Formula & Symmetry & Case & measured & Functional & Remark & Result \\
\hline
Bi6 Ca4 O13 & Amm2 & - & - & DFT-r2SCAN & - & calculated density 7.19 g/cm³; E$_{hull}$ (compound itself excluded from the hull) 4 meV/atom; E$_{coh}$ per atom 4.55 eV per atom \\
In1 La2 Ni2 & P4/mbm & - & - & r2SCAN+rVV10 & - & elongation of the equilibrium crystal shape 1; equilibrium morphology flatness 1.034; surface area fraction of the dominant form on the equilibrium crystal shape 47 %; area-averaged γ of the equilibrium crystal shape (ECS) 1.14 J m-2; formation energy E$_f$ of 5 nm NPs -0.232 eV per atom; sphericity of the Wulff shape 0.95 \\
HfGe2F8 & C2/m & (001) surface & - & r2SCAN+rVV10 & - & surface formation energy 0.1 J m-2 \\
Au3 Ba1 Si2 & Pnma & - & - & DFT-r2SCAN & - & magnetic moment per atom 0.0 μB per atom \\
Ga4 Gd1 Na1 & P-6m2 & - & - & DFT-r2SCAN & - & compression modulus 61 GPa \\
Cu2 Hg1 S3 Si1 Te1 & Cm & - & - & DFT-HSE06 & - & magnetic moment per atom 0.0 μB per atom \\
Heusler Co$_2$MnGe(110) & - & slab: large & - & RPBE & - & O adsorption energy (RPBE) -0.387 eV \\
CuPt-type In$_{0.5}$Ga$_{0.5}$P & - & - & - & DFT-r2SCAN & - & compression modulus 76 GPa \\
Ga6 Mn2 Zr3(011) & Pmmn & slab: large & - & learned potential, on a structure that it relaxed and DFT didn't & - & N adsorption energy from a machine-learned potential (geometry optimized with that potential, not DFT) -0.75 eV; O adsorption energy from a machine-learned potential (geometry optimized with that potential, not DFT) -1.25 eV; E$_{ads}$(N) − E$_{ads}$(O) from an MLIP (MLIP-relaxed structure, no DFT relaxation) 0.49 eV \\
Bi8OsSb3S16Br4 & P-1 & - & - & r2SCANh & the magnetic order is undecided & largest site-resolved magnetic moment 0.39 μB; volume magnetization μ$_{0M}$ 0.00 T \\
Sc2Zn2In & P4/mbm & (221) surface & - & DFT-r2SCAN & - & surface formation energy 1.4 J m-2 \\
Be1 Hg3 Te4 & P-43m & Ni in an interstitial position & - & r2SCAN+rVV10 & - & single-atom nickel binding energy in the host -1.39 eV; ΔV$_{rel}$(Ni_i) 7.1 Å3; change in total magnetic moment of the cell on adding one Ni atom 0.00 μB \\
Cu7 In8 Na1 Te16(112) & I-4 & - & - & DFT-r2SCAN & - & surface formation energy 0.4 J m-2 \\
titanium(II) oxide(11-22) & P-62m & - & - & DFT-r2SCAN & - & surface formation energy 1.8 J m-2 \\
SrAg2Si2 & I4/mmm & - & volume 20.11 Å³/atom (diffraction) & DFT-r2SCAN & - & average volume per atom 20 Å3/atom \\
Fe8HfSe15 & P1 & - & - & DFT-r2SCAN & - & average volume per atom 23 Å3/atom \\
Sc4As3S & R-3m & - & - & DFT-r2SCAN & - & formation energy per atom -1.7 eV per atom \\
As1 K1 Mg1 O4(100) & Pna2$_1$ & - & - & DFT-r2SCAN & - & surface formation energy 0.5 J m-2 \\
YCoB4 & Pbam & - & - & DFT-r2SCAN & - & compression modulus 202 GPa \\
Ta4V9 & R-3m & (10-11) surface & - & DFT-r2SCAN & - & surface formation energy 2.7 J m-2 \\
Nb2 O7 Th1(010) & Cmcm & - & - & DFT-r2SCAN & - & IP 8.0 eV \\
Ag2 Al1 Sr2(100) & Fdd2 & - & - & DFT-r2SCAN & - & surface formation energy 0.7 J m-2 \\
La(CN2)F & Cmcm & - & - & DFT-r2SCAN & - & static relative permittivity 14 \\
Co3 Cu3 O12 Te2(0001) & R-3 & on: cation & - & r2SCAN+U & - & cation-site H$_2$O adsorption energy -0.76 eV; cation-site NH$_3$ adsorption energy -1.14 eV \\
Ga1 S2 & P-1 & - & - & r2SCAN+rVV10 & - & compression modulus 26 GPa \\
Be1 Hg3 Se4 & I-42m & neutral Hg vacancy & - & r2SCAN+rVV10 & - & net moment change per monovacancy (ΔM$_{vac}$) 0.00 μB \\
Co1 Ge2 Sm1 & Cmcm & - & - & DFT-r2SCAN & - & average volume per atom 18 Å3/atom \\
V2Rh5Si & Pbam & - & - & DFT-r2SCAN & - & calculated band gap 0.0 eV \\
Y4Pt3Ga & Pmm2 & - & - & DFT-r2SCAN & - & formation energy per atom -1.2 eV per atom \\
Co1 Cu2 O5 & C2/c & - & - & DFT-r2SCAN & - & average volume per atom 9 Å3/atom \\
titanium aluminium carbide 312 & P6$_3$/mmc & dilute limit of P doping & - & DFT-r2SCAN & - & E$_{sol}$(P_C) -0.83 eV; enthalpy of solution of P substituting for C at the solubility limit 1.79 eV; volume change per P atom substituting for C 10.4 Å3 \\
Bi1 In3 S4 & Cc & Cd substitutional on In & - & the study of a defect in HSE06 (on r2SCAN+rVV10's structures) & - & E$_C$ − E$_D$ (HSE06) 0.24 eV; acceptor transition level of the defect above the valence band maximum (HSE06) 0.97 eV; deepest defect level from the nearest band edge (HSE06) 0.24 eV \\